GaAlBaSe₄ in #40 | hybrid DFT (HSE06) (remark: doubtful: it includes the strain energy of another functional's geometry) | ΔHf: -1.38 eV atom⁻¹
GaHf₃ in #223 | hybrid DFT (HSE06) (remark: doubtful: it includes the strain energy of another functional's geometry) | ΔHf: -0.18 eV atom⁻¹
VZnO₃ in #63 | DFT (r2SCAN) | ΔHf: -2.23 eV atom⁻¹
Al₂GaAuCa in #107 | hybrid DFT (HSE06) | ΔHf: -0.58 eV atom⁻¹
Ga₃Hg₃SbAs₂Te₃ in #8 | optB88-vdW (remark: doubtful: it includes the strain energy of another functional's geometry) | ΔHf: -0.18 eV atom⁻¹
CsRbBr2F2 in I4mm | hybrid DFT (HSE06) | ΔHf: -1.87 eV atom⁻¹
Au₃CsSe₂ in #164 | DFT (r2SCAN) | ΔHf: -0.54 eV atom⁻¹
InLaO₃ in #167 | DFT (r2SCAN) | ΔHf: -2.76 eV atom⁻¹
Ru₃Ti₃C₂N₄ in #156 | hybrid DFT (HSE06) | ΔHf: -0.55 eV atom⁻¹
RhIrW₂ in #65 | hybrid DFT (HSE06) (remark: doubtful: it includes the strain energy of another functional's geometry) | ΔHf: -0.28 eV atom⁻¹
BaIr2Ni in R3m | DFT (PBEsol) | ΔHf: -0.08 eV atom⁻¹
AgInTe2 in R3m | hybrid DFT (HSE06) | ΔHf: -0.35 eV atom⁻¹ [measured: AgInTe2 (I-42d): formation enthalpy -115 kJ/mol (at 298 K, by electromotive force measurements)]